DFT results

Task: estimate the HSE06 result for the titanium tin oxide Ti2SnO5 [#59].
Answer: calculated E_gap 2.96 eV

Q: What does DD-r²SCANH give for LiVO3 (lithium metavanadate) [#14]?
A: The calculated E_gap is 5.91 eV.
As measured, LiVO3 (C2/c) has a band gap of 3.1 eV (powder, 295 K, diffuse reflectance).